First-principles data

Zn3V2O8 [Cmce], Cu substituting for V, 1 in 4 by r²SCAN50 (remark: doubtful) -> computed width of the largest electronic gap close to E<sub>F</sub> 6.222 eV, computed HOMO-LUMO energy gap ΔE<sub>HL</sub> 6.222 eV [lab value: undoped Zn3V2O8 (Cmce): band gap = 2.96 eV (powder, UV-vis absorption edge with integrating sphere)]
RbAlS<sub>2</sub> [C2], neutral native S interstitial, 32-atom cell by r2SCAN -> computed width of the largest electronic gap close to E<sub>F</sub> 3.377 eV, computed HOMO-LUMO energy gap ΔE<sub>HL</sub> 3.377 eV
Ir<sub>8</sub>Ni<sub>3</sub>(001) [C2/m], 9.3 Å film by r2SCAN -> γ<sub>surf</sub> 3.50 J/m²
MgSc3Pd2, (110) film, about 12 Å thick, with Cd for the outermost Mg by PBEsol -> DOS near E<sub>F</sub> (about ±0.2 eV) 0.900 states/eV per atom